First-principles data

When tetragonal LuSiGeNbO8 (I-4m2) is calculated with DFT (LDA), the bulk elastic modulus is 224 GPa. When trigonal WTiAl10 (P312) (-3% uniaxial strain along [0001]) is calculated with DFT-PBE (remark: doubtful), the N(E) within ~0.4 eV of EF is 0.466 states/eV per atom. We ran PBE+D3(BJ) on monoclinic KCuH2O2 (C2) (remark: doubtful) and found that its b lattice parameter is 6.124 Å. We ran PBE+rVV10L on monoclinic Pt3Se4Te2 (C2/m) (at 1.5 GPa) and found that its computed VBM–CBM gap is 0.00 eV. We ran optB88-vdW on tetragonal HfGeN2 (P4/mmm) and found that its N(E) within ~0.2 eV of EF is 0.356 states/eV per atom, its ⟨vF⟩ is 6.888 10⁵ m/s, its isotropic shear modulus μ (Hill approximation) is 84.65 GPa, its isotropic Young's modulus in the Voigt–Reuss–Hill (VRH) scheme is 220.5 GPa, its elastic stiffness c11 is 312.7 GPa and its elastic stiffness c12 is 131.8 GPa. When Pd2GeSi (P21/m) (+1.5% shear strain between [001] and [100]) is calculated with DFT-PBE, the computed VBM–CBM gap is 0.00 eV. We ran RPBE on ferruccite (NaBF4) (Cmcm) (+0.5% biaxial strain in the (100) plane) and found that its mean atomic volume is 13.4 Å³ per atom. Measurements on unstrained NaBF4 (Cmcm) find a volume of 12.11 Å³/atom (diffraction). When TiTa (Cmmm) (-2.4% uniaxial strain along [100], other dimensions held) is calculated with EAM (force field), the lowest zone-centre optic mode frequency (negative when imaginary) is 67.93 cm^-1. When rhombohedral In2Al3P2As3 (R3m) (-1.5% biaxial strain in the (11-20) plane, other dimensions held) is calculated with RPBE, the electron effective mass is 0.10 m_e. When tetragonal WTaGe2Si2 (P4mm) is calculated with LAK, the computed VBM–CBM gap is 0.00 eV. When trigonal TiSnS4 (P-3m1) is calculated with GW (G₀W₀@PBE), the computed VBM–CBM gap is 1.16 eV. We ran DFT (r2SCAN) on MgCu3O4 (Amm2) and found that its N(E) within ~0.2 eV of EF is 0.607 states/eV per atom, its spin polarization around the Fermi energy is -72.73 % and its max. atomic spin moment ms is 0.610 μ_B. We ran DFT-PBEsol on orthorhombic LaScHf2O7 (Immm) (C2 order with 67% unlike pairs) (remark: doubtful: the cells may differ in a second way, such as a distortion that only some of them made, so their differences needn't come from the stated change) and found that its mean atomic volume is 12.4 Å³ per atom. When Ba2AgSb (Fm-3m) (-0.5% biaxial strain in the (110) plane) is calculated with DFT-PBE, the computed VBM–CBM gap is 0.23 eV. When tetragonal GaAl2NP2 (I-4m2) is calculated with DFT-PBE, the mean atomic volume is 16.7 Å³ per atom. We ran DFT (LDA) on orthorhombic GeSi2O6 (C222) (at 3 GPa) and found that its mean atomic volume is 13.7 Å³ per atom. We ran DFT-PBE on trigonal InGaAlN3 (P3m1) (-1.5% biaxial strain in the (0001) plane) and found that its lattice strain perpendicular to the (0001) planes is 0.689 %. When orthorhombic FeTaO2Se2 (Cmmm) is calculated with DFT-PBEsol (remark: not the ground state), the enthalpy of formation is -1.19 eV atom⁻¹. We ran hybrid DFT (HSE06) on trigonal Zn2PCl (P3m1) (+3% biaxial strain in the (0001) plane) and found that its computed Eg (direct) is 0.522 eV. When hexagonal RhAl (rhodium aluminide) (P63/mmc) is calculated with PET-OMat-S (machine-learned potential), the mean atomic volume is 14.2 Å³ per atom. When Sr2SnPbO6 (P4/mmm) is calculated with revPBE (remark: doubtful), the N(E) within ~0.2 eV of EF is 0.042 states/eV per atom. When cubic Sr3NBi (Pm-3m) is calculated with DFT-PBEsol, the computed VBM–CBM gap is 0.17 eV. Measurements on it find a band gap of 0.89 eV (powder, diffuse reflectance). When an atomically thin sheet of SnSSe is calculated with DFT-PBE, the enthalpy of formation is -0.37 eV atom⁻¹. When wurtzite magnesium telluride is calculated with SevenNet-l3i5 (machine-learned potential), the bulk elastic modulus is 31 GPa. We ran DFT-PBEsol on tetragonal ordered Hg0.25Zn0.75S (P-4m2) (remark: without LO-TO splitting) and found that its highest phonon wavenumber at q = 0 (without LO–TO splitting) is 320 cm^-1. We ran EAM (force field) on FeCoPtNi (Pmmm) (+1.5% shear strain between [010] and [100]) and found that its elastic strain energy is 0.758 meV/atom and its shear stress σs is 1.383 GPa. We ran DFT (r2SCAN) on monoclinic CuNbO2S (Cc) (remark: doubtful: it includes the strain energy of another functional's geometry) and found that its enthalpy of formation is -1.67 eV atom⁻¹. We ran r2SCAN+rVV10 on orthorhombic NbW2TiSe8 (Pmm2) and found that its density is 7.344 g/cc, its ⟨dNN⟩ is 2.542 Å, its unit-cell edge length a is 3.376 Å, its b lattice parameter is 12.96 Å, its unit cell dimension c is 5.892 Å and its mean Ti-site bond distance (CN = 6) is 2.565 Å. We ran SCAN on an atomically thin sheet of ZrS2 (zirconium disulfide) and found that its electron affinity (EA) is 5.27 eV. When TaSiC2 (P63mc) is calculated with MS2 (remark: doubtful: it includes the strain energy of another functional's geometry), the enthalpy of formation is 0.18 eV atom⁻¹. We ran DFT (LDA) on a sheet of MoSeTe (+1.5% biaxial strain in its plane) (remark: doubtful: the gap is so narrow that the bands may be crossed or inverted) and found that its computed VBM–CBM gap is 0.13 eV. When Sr2AlVO6 (Fm-3m) is calculated with CHGNet 0.3.0 (machine-learned potential), the isotropic shear modulus μ (Hill approximation) is 74.81 GPa, the isotropic Young's modulus in the Voigt–Reuss–Hill (VRH) scheme is 193.5 GPa, the elastic stiffness c11 is 232.1 GPa, the elastic stiffness c12 is 118.0 GPa, the elastic stiffness c44 is 89.71 GPa and the polycrystalline Poisson's ratio ν (Hill average) is 0.293.